First-principles data

At the PBEsol level, InGaAsP (No. 115) (periodic 4/4 multilayer) shows a cell volume per atom of 24.3 Å^3/atom. At the PBEsol level, TiTaMo (No. 74) shows a cell volume per atom of 16.5 Å^3/atom. According to MACE-MPA-0 (machine-learned potential), LaGdGe2Sn2 (No. 119) (periodic 1/1 multilayer) has a cell volume per atom of 26.5 Å^3/atom. According to PET-OMat-S (machine-learned potential), Sn2SiGeC4 (No. 156) (periodic 1/1 multilayer) has a cell volume per atom of 13.9 Å^3/atom. At the PET-OMAD-S (machine-learned potential) level, PdIr (P-6m2) (3 + 3 superlattice) shows a cell volume per atom of 14.3 Å^3/atom. In experiments on HfN (Fm-3m), the volume is 11.53 Å³/atom (diffraction). At the PBE level, rock-salt hafnium(III) nitride shows a cell volume per atom of 11.7 Å^3/atom. At the PBE level, In2GaAlP4 (No. 25) shows a cell volume per atom of 23.5 Å^3/atom. According to LDA, GaBPSb (No. 156) has a cell volume per atom of 18.6 Å^3/atom. At the PET-OMat-S (machine-learned potential) level, TaZrNbN3 (No. 156) shows a cell volume per atom of 11.3 Å^3/atom. According to revPBE, ordered Al0.5Ga0.5P (No. 115) (periodic 2/2 multilayer) has a cell volume per atom of 21.5 Å^3/atom. According to MACE-MPA-0 (machine-learned potential), Cd2MgZnO4 (No. 115) (periodic 1/1 multilayer) has a cell volume per atom of 14.5 Å^3/atom. At the PBEsol level, CaLa (No. 129) (periodic 2/2 multilayer) shows a cell volume per atom of 37.4 Å^3/atom.